Calculated properties

formula & symmetry & case & functional & remark & result & experiment \\
\hline
CuGaCl4 & P-42c & - & r2SCAN & - & volumetric mass density 3.05 g/cc; signed distance to the hull of all other phases (positive above) -32 meV atom⁻¹; cohesive energy (E$_{coh}$) 3.10 eV/atom & - \\
L12 Pd$_{3}$Pb & - & - & r²SCAN, for the best-conducting or the mean polarisation & above a zero of ε1 at 0.19 eV that is too damped to count & energy ħω_pl of the lowest plasma resonance (highest-conductivity or mean polarisation) 20.70 eV & - \\
BaRh2Si2 & I4/mmm & - & PET-OMAD, Reuss's bound at 300 K (on a structure that the potential relaxed and DFT didn't) & - & MLIP-predicted bulk modulus (Reuss average) at 300 K 63 GPa & - \\
SiAsCl & Pmn21 & - & HSE06 & - & calculated electronic band gap 2.97 eV & - \\
BeICl & Cmmm, No. 65 & carriers: holes & full matrix elements in PBEsol, on HSE06's bands & - & μ$_{p}$ (full-matrix-element calculation) 16 cm²/Vs & - \\
Cs2AgGaF6 & Fm-3m, No. 225 & - & r2SCAN & - & enthalpy of formation -2.70 eV/atom & - \\
rhombohedral BaTiO$_{3}$ & - & gap: G0W0, wavelength: 589, thickness: 500 & r²SCAN+rVV10 with independent particles and G0W0's gap, at 589 nm & - & index of refraction at λ = 589 nm (if hν is below the direct bandgap) 2.27; refractive-index anisotropy Δn at 589 nm (when below the direct energy gap) 0.066 & - \\
CaTiGeO5 & Cc & - & r2SCAN & - & bulk modulus 114 GPa & - \\
GaBF$_{4}$ & Pbcn, No. 60 & - & r²SCAN+rVV10 & - & signed distance to the hull of all other phases (positive above) 32 meV atom⁻¹ & - \\
silver rhenium oxide (AgReO$_{4}$) & Cmcm, No. 63 & - & r2SCAN & - & average volume per atom 16.9 Å^3/atom & AgReO4 (I41/a): volume = 14.18 Å³/atom (297 K, diffraction) \\
RaHfSeS$_{2}$ & I4/mcm, No. 140 & - & HSE06 & - & calculated electronic band gap 1.86 eV & - \\
CsB2C4 & P-6m2 & - & r2SCAN & - & magnetic moment per atom 0.00 μB per atom & - \\
tin bromide (SnBr$_{2}$) & P$\bar{3}$m1, No. 164 & - & HSE06+D3 & - & magnetic moment per atom 0.00 μB per atom & - \\
thallium scandium telluride (TlScTe$_{2}$) & R$\bar{3}$m, No. 166 & - & r²SCAN+rVV10 & - & ε(0) 24.7 & - \\
ZrPI & R-3m & - & rev-vdW-DF2 & - & volumetric mass density 4.99 g/cc; signed distance to the hull of all other phases (positive above) 242 meV atom⁻¹ & - \\
CICl$_{3}$ & R3m, No. 160 & - & r2SCAN & - & principal EFG component V$_{zz}$ at Cl 40.64 10²¹ V/m²; EFG asymmetry parameter η at Cl 0.02; ³⁵Cl NQR frequency 40.15 MHz; magnitude of the quadrupole coupling constant (QCC) of ³⁵Cl 80.29 MHz & - \\